With AM05, we obtain for CaCd2ZnO4 (space group Pm) (+1.2% shear strain between [010] and [001]) a computed direct band gap of 0.662 eV.
With HSE06@PBE, we obtain for Pb4Zr2Sb2O13 (space group Imm2) (at 6 GPa) a computed direct band gap of 3.429 eV.
With LDA (VWN), we obtain for orthorhombic Sn₂SSe (space group Amm2) a computed direct band gap of 0.436 eV.
With HSE06@PBE, we obtain for tetragonal GeZrSi₂O₈ (space group I4̄) a computed direct band gap of 3.905 eV.
With hybrid DFT (HSE06), we obtain for trigonal ZnMgO₂ (space group P3m1) (biaxial ε∥ = +3%, (0001) plane) a computed direct band gap of 3.368 eV. Experiment gives ZnMgO2 (alloy, P63mc) a band gap of 4.5 eV (film).
With HSE06@PBE, we obtain for ilmenite-type MgGeO3 (space group R-3) (-0.75% uniaxial strain along [11-20]) a computed direct band gap of 6.197 eV. In the lab, unstrained MgGeO3 (Pbca) shows an optical gap of 5.68 eV (polycrystal, 295 K, diffuse reflectance).
With LAK, we obtain for rhombohedral ZrHfO₄ (space group R3̄m) a computed direct band gap of 4.182 eV.
Calculations on Ga2AlAs2Sb (space group Imm2) (+1.5% uniaxial strain along [100]) with DFT (PBEsol) yield a computed direct band gap of 0.356 eV.
With GW (G0W0 from PBE), we obtain for trigonal Zn₂CdMgO₄ (space group P3m1) a computed direct band gap of 1.482 eV.
With rev-vdW-DF2, we obtain for rhombohedral Sc₃BiSe₂Te₄ (space group R3m) a computed direct band gap of 0.693 eV.
With RPBE, we obtain for rhombohedral AlGaIn₂O₆ (space group R3) (biaxially strained by +3% in the (0001) plane, cell otherwise fixed) a computed direct band gap of 1.528 eV.
Calculations on rhombohedral GeSi₄C₅ (space group R3m) with DFT (PBE) yield a computed direct band gap of 3.399 eV.
With HSE06+D3(BJ), we obtain for Ba2SnTiO6 (space group Amm2) (+1.5% uniaxial strain along [001], other dimensions held) a computed direct band gap of 4.238 eV.
Calculations on orthorhombic Al₂InN₃ (space group Immm) (fixed GaAl₂N₃ cell) with HSE06@PBE yield a computed direct band gap of 4.661 eV.
With HSE06@PBE, we obtain for orthorhombic SnGeO₄ (space group Pmn2₁) a computed direct band gap of 2.366 eV.
Calculations on a 2D sheet of MoWS₂Se₂ with DFT (r2SCAN) yield a computed direct band gap of 1.597 eV.